Mn-Fe-Al compound MnFeAl [Fmm2]
functional: DFT (r2SCAN)
remark: doubtful: it relaxed to a cell whose proportions differ from the given one's by over 8%
magnetic moment: 0.0 Bohr magnetons per atom

lithium rhodium fluoride (LiRhF6) [R-3]
functional: PBEsol+SOC
magnetic moment: 0.2 Bohr magnetons per atom

strontium manganese iridium arsenide (SrMnIrAs2) [F222]
functional: hybrid DFT (HSE06)
remark: doubtful: it relaxed to a cell whose proportions differ from the given one's by over 8%
magnetic moment: 0.0 Bohr magnetons per atom

ordered LaCo2Sb0.5As1.5 [Amm2]
functional: DFT (LDA)
magnetic moment: 0.3 Bohr magnetons per atom

CoFeGe4Mn2Y2 [C222]
functional: DFT (r2SCAN)
magnetic moment: 1.1 Bohr magnetons per atom

Ca-Zr-Co compound CaZrCo2 [P4/mmm], in the unit cell of CaZrIr2
functional: DFT (LDA)
magnetic moment: 0.0 Bohr magnetons per atom

ordered OsAl0.5In0.5O4 [P-1]
functional: rev-vdW-DF2
magnetic moment: 0.1 Bohr magnetons per atom

SnMoGe2 [Pmc21], on the lattice of SnPbGe2
functional: DFT (r2SCAN)
magnetic moment: 0.5 Bohr magnetons per atom

nickel gallium sulfide (NiGa2S4) [C2/m]
functional: OFR2
magnetic moment: 0.0 Bohr magnetons per atom

manganese sulfide (MnS2) [P-3m1]
functional: LAK
magnetic moment: 1.0 Bohr magnetons per atom

Ti-Nb-Mn compound TiNbMn4 [F-43m]
functional: PBEsol+SOC
magnetic moment: 0.5 Bohr magnetons per atom

palladium nickel antimonide (PdNiSb) [F-43m], in the unit cell of AuNiSb
functional: DFT-PBEsol
magnetic moment: 0.0 Bohr magnetons per atom

calcium indium vanadium fluoride (CaInVF6) [P312]
functional: r2SCAN+rVV10
magnetic moment: 0.2 Bohr magnetons per atom

FeB-type MnB [Pnma], +1% biaxial strain in the (100) plane
functional: hybrid DFT (HSE06)
magnetic moment: 1.6 Bohr magnetons per atom
experiment: unstrained MnB (Pnma): saturation moment per atom = 0.96 μB

Sc-Ti-Mn compound ScTiMn4 [F-43m], (111) in-plane biaxial strain of -3%, no out-of-plane cell relaxation
functional: DFT-PBEsol
magnetic moment: 0.2 Bohr magnetons per atom

Ti2FeIr2PdAl2 [P-4m2], -2% biaxial strain in the (001) plane
functional: LAK
magnetic moment: 0.1 Bohr magnetons per atom

CoPt3 [Pm-3m]
functional: DFT-PBEsol
magnetic moment: 0.7 Bohr magnetons per atom
experiment: saturation moment per atom = 0.7 μB

barium monoferrite (BaFe2S4)
functional: MS-PBEl
magnetic moment: 0.0 Bohr magnetons per atom

Pd-Ni-Al compound PdNi2Al [P4/mmm]
functional: rSCAN
magnetic moment: 0.2 Bohr magnetons per atom

NbNiCuIn [F-43m], on the lattice of HfNiCuIn
functional: rSCAN
magnetic moment: 0.0 Bohr magnetons per atom

antiperovskite Mn4N
functional: DFT (LDA)
magnetic moment: 1.9 Bohr magnetons per atom
experiment: saturation moment per atom = 0.24 μB

Y2Co2RhPb [C2/m]
functional: vdW-DF-cx
magnetic moment: 0.1 Bohr magnetons per atom

Ge3Mn2S2Se3 [R3m], P = 0.5 GPa
functional: hybrid DFT (HSE06)
magnetic moment: 1.0 Bohr magnetons per atom

Ge2Mo3Sn [P3m1]
functional: mBEEF
magnetic moment: 0.4 Bohr magnetons per atom